DFT (PBEsol) gives tetragonal Zr3TiO8 (P-4m2, no. 115) (at a pressure of 6 GPa) a ΔV/V0 of -2.969 %.
SevenNet-l3i5 (machine-learned potential) predicts that Ga3P2As (P3m1) has a formation enthalpy of -0.39 eV atom⁻¹.
HSE03 gives beta-mercury sulfide a calculated band gap Eg of 0.20 eV. In the lab, HgS (F-43m) shows an optical gap of 0.54 eV (film, absorption edge from transmission and reflection).
DFT-LDA predicts that SnWO5 (I4mm) (at 6 GPa) (remark: doubtful) has a hole effective mass (harmonic mean over directions) of 1.463 m_0.